| Crystal | Symmetry | System | measured | Theory | Remark | Result |
|---|---|---|---|---|---|---|
| triclinic SnPbAuI7 | No. 1 | - | - | TASK | - | calculated minimum vertical band gap 1.253 eV |
| orthorhombic Cd2HgMgSe4 | No. 25 | - | - | evGW0@r2SCAN | - | calculated minimum vertical band gap 1.469 eV |
| trigonal TiSi2C3 | No. 156 | (10-10) in-plane biaxial strain of +1%, no out-of-plane cell relaxation | - | GGA-PBEsol | - | calculated minimum vertical band gap 1.218 eV |
| cubic Mg3HgS4 | No. 215 | - | - | SCAN0 | - | calculated minimum vertical band gap 3.832 eV |
| cubic Cs2SCl6 | No. 225 | - | - | HSE | - | calculated minimum vertical band gap 3.236 eV |
| rhombohedral Li4SrAs2 | No. 166 | - | - | r²SCAN | - | calculated minimum vertical band gap 1.971 eV |
| orthorhombic BaAl2Se2Te2 | No. 66 | +1% [100] uniaxial strain | - | HSE | - | calculated minimum vertical band gap 3.373 eV |
| Ir4S3OCl4 | P3m1 | - | - | DD-RSH-CAM | - | calculated minimum vertical band gap 2.833 eV |
| Sr2SnO4 | Cmce | -2% biaxial strain in the (100) plane | unstrained Sr2SnO4 (Cmce): optical gap = 4.6 eV (roughly, at an unstated temperature, by optical absorption) | HSE | - | calculated minimum vertical band gap 5.043 eV; strain energy per atom 9.704 meV per atom; mean in-plane normal stress in the tension-positive convention -5.395 GPa |
| PtN2O2 | R-3m | at 3 GPa | - | rVV10 | - | calculated minimum vertical band gap 2.066 eV |
| Sr2Ag2AsPO8 | Amm2 | -1% uniaxial strain along [010] | - | LAK | - | calculated minimum vertical band gap 3.081 eV |
| hexagonal BaCdBO3F | No. 174 | keeping the BaZnBO3F lattice | - | DFT-LDA | - | calculated minimum vertical band gap 3.823 eV |
| rhombohedral Mg3ZnS4 | No. 166 | - | - | HSE | - | calculated minimum vertical band gap 3.203 eV |
| rhombohedral MgZnTe2 | No. 160 | - | - | revM06 | - | calculated minimum vertical band gap 3.839 eV |
| tetragonal FrRbK2OI2 | No. 107 | - | - | HSE | - | calculated minimum vertical band gap 2.371 eV; direction-averaged hole mass mh (harmonic mean) 2.162 m_0 |
| TiSn3S7Se | R3m | - | - | HSE | - | calculated minimum vertical band gap 1.337 eV |
| orthorhombic CdSnPAs | No. 24 | - | - | r²SCAN | - | calculated minimum vertical band gap 0.357 eV |
| rhombohedral SrNiF6 | No. 148 | - | - | evGW0@r2SCAN | - | calculated minimum vertical band gap 6.415 eV |
| trigonal SnSc4S7 | No. 164 | - | - | r2SCAN+rVV10 | - | calculated minimum vertical band gap 1.668 eV |
| tetragonal Cs2PdBr4 | No. 139 | - | - | HSE | - | calculated minimum vertical band gap 2.970 eV |
| monoclinic GaAl3N3P | No. 8 | (010)-plane biaxial strain: -3% | - | HISS | - | calculated minimum vertical band gap 2.182 eV; strain energy per atom 23.45 meV per atom; mean in-plane normal stress in the tension-positive convention -9.943 GPa |
| MgHgZnS3 | P3m1 | - | - | r²SCAN | - | calculated minimum vertical band gap 1.281 eV |
| trigonal GaAl2N3 | No. 164 | P = 8 GPa | GaAl2N3 (alloy, P63mc): band gap = 4.87 eV (film, optical transmittance and reflectance) | GGA-PBEsol | - | calculated minimum vertical band gap 4.185 eV |
| monoclinic Ag2HSeI | No. 11 | keeping the K2HSeI lattice | - | HSE | doubtful: a control may not isolate what it is meant to, or may not be quite as described | calculated minimum vertical band gap 2.384 eV |
| SrCaMgPAs | Cmc21 | at 0.5 GPa | - | GGA-PBEsol | - | calculated minimum vertical band gap 1.221 eV |
| tetragonal Rb2Na2STe | No. 99 | keeping the Cs2Na2STe lattice | - | AM05 | - | calculated minimum vertical band gap 1.793 eV |
| cubic Na3SeO4F | No. 215 | - | - | HSE | - | calculated minimum vertical band gap 6.398 eV |
| chalcopyrite CdSiP2 | - | - | smallest direct gap = 2.75 eV (chalcopyrite, 300 K, A, B, C transitions unresolved, electroreflectance) | LC-ωPBE | - | calculated minimum vertical band gap 6.304 eV |
| tetragonal AlSb | No. 136 | - | AlSb (F-43m): smallest direct gap = 2.22 eV (300 K, optical) | TM | - | calculated minimum vertical band gap 0.987 eV |
| monoclinic Ca2In3GaTe8 | No. 6 | (010)-plane biaxial strain: +2.4% | - | evGW0@r2SCAN | - | calculated minimum vertical band gap 2.075 eV |
| Sc3In2GaN6 | P3m1 | - | - | evGW@r2SCAN | - | calculated minimum vertical band gap 2.336 eV |
| cubic LiZrPtGa | No. 216 | (001)-plane biaxial strain: +1.5% | - | optB88-vdW | - | calculated minimum vertical band gap 1.593 eV |